Calculated properties

Calculations on intermetallic NbRuCu in I4mm, tetragonal with hybrid DFT (HSE06) yield a calculated band gap E_g of 0.00 eV.
Calculations on Ga4CO4 in I-4 (+0.5% uniaxial strain along [110]) with TASK yield a calculated band gap E_g of 3.59 eV.
Calculations on MgLaPtGe2 in I-4m2 with hybrid DFT (HSE06) yield a calculated band gap E_g of 0.00 eV.
With hybrid DFT (HSE06), we obtain for post-perovskite calcium tin oxide a calculated band gap E_g of 4.38 eV. In the lab, CaSnO3 (perovskite, Pnma) shows an optical gap of 4.44 eV.
Calculations on Al2Ga2SbAs3 in Pmm2, orthorhombic (under biaxial strain of +1.5% in the (001) plane, other dimensions fixed) with rSCAN yield a calculated band gap E_g of 0.76 eV.
Calculations on aluminum rhodium fluoride (AlRhF6) in R-3, rhombohedral with LDA (VWN) yield a calculated band gap E_g of 1.71 eV.
Calculations on Ba2ZnAsP in Ima2, orthorhombic with DFT (r2SCAN) yield a calculated band gap E_g of 0.95 eV.
With HSE12, we obtain for intermetallic Mg2ScNi3 in P4/mmm, tetragonal a calculated band gap E_g of 0.00 eV.
With r2SCAN+rVV10, we obtain for Ni5GeGa in P4/mmm, tetragonal a calculated band gap E_g of 0.00 eV.
Calculations on intermetallic Ca2MgGa3 in R-3m, rhombohedral with BLYP yield a calculated band gap E_g of 0.00 eV.
Calculations on rutile SnO2 in P42/mnm (+1.5% biaxial strain in the (100) plane) with ωB97X yield a calculated band gap E_g of 7.63 eV. As measured, unstrained SnO2 (P42/mnm) has a band gap of 3.6 eV (bulk).
With TASK, we obtain for wolframite-type MgMoO4 in P2/c (-3.6% biaxial strain in the (001) plane, other dimensions held) a calculated band gap E_g of 3.30 eV. In the lab, unstrained MgMoO4 (C2/m) shows a band gap of 4.97 eV (single crystal, optical absorption edge).